Calculated properties

With HSE06+D3(BJ), we obtain for 3R-NbS2 in R3m (+0.75% shear strain between [11-20] and [1-100]) a calculated band-gap energy of 0.00 eV. Measurements on unstrained NbS2 (phase not stated) find a band gap of 0 eV (a metal, no gap).
With HSE06+D3(BJ), we obtain for NbTe2 in R3m a calculated band-gap energy of 0.00 eV. When NbTe2 (C2/m) is measured, the band gap is 0 eV (a metal, no gap).
With rev-vdW-DF2, we obtain for Cs2AuGaH6 in Cm a calculated band-gap energy of 3.37 eV.
With GW (G₀W₀@HSE06), we obtain for fluorite CdF2 in Fm-3m (-2.25% uniaxial strain along [111], other dimensions held) a calculated band-gap energy of 6.55 eV. In the lab, unstrained CdF2 (Fm-3m) shows a band gap of 8.0 eV (approximate).
Calculations on the Zr-Al compound Zr₂Al in I4/mcm, no. 140 ([100] axis strained uniaxially by +3%) with r²SCAN yield a calculated band-gap energy of 0.00 eV. In the lab, unstrained Zr2Al (phase not stated) shows a band gap of 0 eV (metallic, no gap).
Calculations on Sc2CS in R3m (+1% biaxial strain in the (0001) plane) with mBJ yield a calculated band-gap energy of 0.77 eV.
Calculations on ZrNiSb (zirconium nickel antimonide) in P6₃mc, no. 186 with r²SCAN yield a calculated band-gap energy of 0.00 eV.
Calculations on the Ca-Cu-Ga-Al compound CaCu₂GaAl in I-4m2, no. 119 with HSE06 yield a calculated band-gap energy of 0.00 eV.
Calculations on MgY₃C (magnesium yttrium carbide) in Pm-3m, no. 221 ([110] axis strained uniaxially by +1%) with PBEsol yield a calculated band-gap energy of 0.00 eV.
With HSE06, we obtain for FeSb₂ (iron antimonide) in I4/mcm, no. 140 (at the lattice parameters of FeBi₂) a calculated band-gap energy of 0.00 eV. When unstrained FeSb2 (marcasite, Pnnm) is measured, the band gap is 0.03 eV (electrical transport).
With HSE06, we obtain for wurtzite BeO in P63mc (+2% biaxial strain in the (10-10) plane, other dimensions held) a calculated band-gap energy of 9.11 eV. In experiments on unstrained BeO (P63mc), the band gap is 10.59 eV (ground-state structure, not zinc-blende).
Calculations on beta-cristobalite SiO₂ in I-42d, no. 122 (+1.5% [110]/[001] shear strain) with evGW0@r2SCAN yield a calculated band-gap energy of 9.47 eV. Experimentally, unstrained SiO2 (phase not stated) has a band gap of 9.0 eV (indirect).
Calculations on zinc-blende CdTe in F-43m with DD-r2SCANH yield a calculated band-gap energy of 1.64 eV. In the lab, it shows a band gap of 1.47 eV (300 K).
Calculations on LiRh2Al in Fm-3m with PBEsol yield a calculated band-gap energy of 0.00 eV.
Calculations on Sn6SiO8 in F-43m with DD-RSH-CAM yield a calculated band-gap energy of 2.66 eV.
Calculations on ordered Mg₀.₅Hg₀.₅S₀.₂₅Se₀.₂₅Te₀.₅ in Cmm2, no. 35 (at the lattice parameters of Cd₂Hg₂SSeTe₂) with sX-LDA yield a calculated band-gap energy of 0.80 eV.